formula; symmetry; system; method; remark; result; lab value
monoclinic CdNb2O6; C2/m; (001) in-plane biaxial strain of -3.6%; PBEsol; -; "E_onset (α = 10 μm⁻¹) 4.186 eV; reflectance at 589 nm 15.69 %; real refractive index (589 nm) 2.312; imaginary part of the refractive index at 589 nm 0.000; real refractive index (193 nm) 1.971; imaginary part of the refractive index at 193 nm 1.356"; -
Cd5ZnS3Se3; P3m1; -1.5% biaxial strain in the (10-10) plane; MACE-MPA-0 (machine-learned potential); -; volume 26.8 A^3/atom; -
trigonal Pd7Ni2Sn2Sb; P-3m1; -; PET-MAD-S 1.6 (machine-learned potential); -; volume 15.5 A^3/atom; -
CrHfPt6; P4/mmm; -; PET-OMat-S (machine-learned potential); -; volume 15.7 A^3/atom; -
hexagonal Hf4AuCdC2; P-6m2; -; PBEsol; -; volume 16.5 A^3/atom; -
hexagonal MgZrPd; P-62m; -; SevenNet-l3i5 (machine-learned potential); -; "elastic modulus C44 33.09 GPa; ν (Hill average) 0.446; longitudinal wave speed cL in a polycrystal 4.307 km s⁻¹; polycrystalline shear wave velocity 1.347 km s⁻¹; Debye temperature (elastic) 170.4 K"; -
hexagonal ZrWMo2S8; P-6m2; -; HSE06+D3(BJ); -; N(E) within ~0.4 eV of EF 0.094 states/eV per atom; -
alpha-MoO3; Pnma; -; HSE06; -; computed energy band gap 3.21 eV; band gap = 3.2 eV (orthorhombic alpha-MoO3)
Li4IrO4; I4/m; -; PBEsol+SOC; not the ground state; magnetic moment 0.29 μ_B/atom; -
RhMn3Ag2; Pm; -; PBEsol+DMFT; -; "largest local d moment surviving at long times in the paramagnet 3.727 μ_B; highest instantaneous on-site magnetic moment of the d electrons 3.845 μ_B"; -
orthorhombic LaCdAg3Si2; Amm2; keeping the LaCuAg3Si2 lattice; N12; doubtful: the k-mesh, or the interpolation on it, may be too coarse; N(E) within ~0.2 eV of EF 0.317 states/eV per atom; -
orthorhombic NbCo6Ag5; Cmmm; -; HSE06; -; computed energy band gap 0.00 eV; -
TiSn2Se6; -; two-dimensional structure, under an in-plane biaxial strain of +2%; PBEsol; -; electron affinity χ 5.73 eV; -
AlGa3PAs2Sb; P1; -; HSE06; -; ΔHf -0.43 eV per atom; -
tetragonal Al5PAs2Sb2; I-4m2; keeping the Ga5PAs2Sb2 lattice; PBEsol; -; Debye temperature (elastic) 347.8 K; -
hexagonal La5ZnPb3; P63/mcm; (0001) in-plane biaxial strain of +1.6%; PET-OMAD-S (machine-learned potential); -; volume 31.3 A^3/atom; -
cubic Ti; Fm-3m; -; LDA; -; volume 16.0 A^3/atom; Ti (P63/mmc): volume = 17.66 Å³/atom (diffraction)
triclinic C16H16N2S4; P-1; -; rVV10; -; volume 10.6 A^3/atom; -
tetragonal Hf2Ni2AlAs; I-42d; uniaxial ε_[001] = +2%, ε⊥ = 0; MACE-MPA-0 (machine-learned potential); -; "strain energy 4.412 meV/atom; uniaxial stress σ (positive in tension) 4.080 GPa"; -
tetragonal TiTaO4; I-4m2; -; LAK; -; "N(E) within ~0.2 eV of EF 0.301 states/eV per atom; near-EF spin polarization 78.47 %; largest local spin magnetic moment μ_spin 0.708 μ_B"; -
CdHgZn2S4; Aem2; -; Stillinger-Weber (force field); -; "polycrystalline shear wave velocity 2.264 km s⁻¹; Debye temperature (elastic) 268.7 K"; -
triclinic Cu4P3S4; P-1; -2.4% equibiaxial strain in (001), other strain components zero; HSE06; -; computed minimum direct band gap 2.259 eV; -
Ti2SiGeO8; I-4m2; on the lattice of Hf2SiGeO8; HSE06; -; computed minimum direct band gap 3.918 eV; -
tetragonal Ti2Co3Ni2Al3; P4mm; -; r²SCAN; -; magnetic moment 0.31 μ_B/atom; -